{"formula": "cadmium sulphide", "sg": "P6₃mc", "case": "initial space group P63mc", "experimental value": "CdS (F-43m): volume 24.81 Å³/atom (diffraction)", "xc": "r²SCAN", "volume [Å³/atom]": 25.5}
{"formula": "SiGe", "sg": "Pmm2", "case": "+2.4% equibiaxial strain in (001)", "experimental value": "Si0.5Ge0.5 (alloy, amorphous): optical gap 1.45 eV (film, hydrogenated a-Si,Ge:H, about 50 at.% Ge, glow discharge, Tauc plot)", "xc": "GW (G0W0@PBEsol)", "theoretical band gap [eV]": 0.52}
{"formula": "rock-salt AgCl", "sg": "Fm-3m", "experimental value": "static permittivity 12.3 (cerargyrite)", "xc": "GGA-PBE", "static permittivity": 15.2}
{"formula": "Mn6InSb", "sg": "P-6m2", "case": "spins ferromagnetic", "xc": "DFT-LDA", "net moment [μB/atom]": 1.18}
{"formula": "WMoN2", "sg": "P-3m1", "xc": "PW91", "remark": "doubtful: it includes the strain energy of another functional's geometry", "energy of formation [eV/atom]": -0.33}
{"formula": "SnAuLi₂", "sg": "F4̄3m", "case": "at p = 6 GPa", "xc": "SCAN", "density of states within about 0.2 eV of the Fermi level [states/eV per atom]": 0.221, "mean Fermi velocity [10⁵ m/s]": 11.49}
{"formula": "VTaS₅", "sg": "Amm2", "case": "keeping the TaNbS₅ lattice", "xc": "GGA-PBEsol", "mean distance to the nearest neighbour [Å]": 2.332, "mean distance from the V site to its 6 nearest neighbours [Å]": 2.371}
{"formula": "ZnMg₅O₆", "sg": "P31m", "case": "+2% equibiaxial strain in (101̄0)", "xc": "PET-MAD-S 1.6 (machine-learned potential)", "energy relative to the unstrained cell [meV/atom]": 5.262, "mean in-plane stress, positive in tension [GPa]": 3.663}
{"formula": "lithium chloride", "sg": "P6₃mc", "experimental value": "LiCl (Fm-3m): volume 17.00 Å³/atom (diffraction)", "xc": "PET-MAD-S 1.6 (machine-learned potential)", "volume [Å³/atom]": 20.5}
{"formula": "Al₂AsSb", "sg": "P4̄m2", "case": "uniaxial ε_[100] = -3%, ε⊥ = 0", "xc": "SevenNet-l3i5 (machine-learned potential)", "energy relative to the unstrained cell [meV/atom]": 7.128, "uniaxial stress, positive in tension [GPa]": -2.893}
{"formula": "indium(III) arsenide", "case": "+1% equibiaxial strain in (001)", "xc": "PET-OMat-S (machine-learned potential)", "lowest optical phonon at the zone centre (negative if imaginary) [cm⁻¹]": 195.6}
{"formula": "CaZrO3", "sg": "Cm", "xc": "r²SCAN", "remark": "doubtful", "hole mass (harmonic mean over directions) [m_e]": 3.011}
{"formula": "AlGa₃S₆", "sg": "Cm", "xc": "SevenNet-0 (machine-learned potential)", "volume [Å³/atom]": 19.6}
{"formula": "ReTiSe₄", "sg": "P6̄m2", "case": "keeping the WReSe₄ lattice", "xc": "GGA-PBE", "density of states within about 0.2 eV of the Fermi level [states/eV per atom]": 0.719, "spin polarisation near the Fermi level [%]": 25.36, "largest spin moment on one atom [μB]": 0.449}
{"formula": "half-Heusler HfPtGe", "sg": "F-43m", "xc": "GGA-PBEsol", "remark": "doubtful", "static permittivity": 20.3}
{"formula": "w-BN", "sg": "P63mc", "experimental value": "Knoop hardness 3400 kgf/mm² (wurtzite); BN (cubic, F-43m): shear modulus 405 GPa (polycrystal, 298 K, binderless sintered, grain size 2-12 um), Poisson's ratio 0.12 (polycrystal, 298 K); BN (phase not stated): Young's modulus 33.9 GPa (ceramic, 296 K, hot-pressed, perpendicular orientation)", "xc": "GFN1-xTB (tight binding)", "shear modulus (Hill average) [GPa]": 361.2, "Young's modulus (Hill average) [GPa]": 827.1, "energy relative to the P-6m2 structure [meV/atom]": -92.61, "Poisson's ratio (Hill average)": 0.145, "Vickers hardness (empirical estimate) [GPa]": 54.53}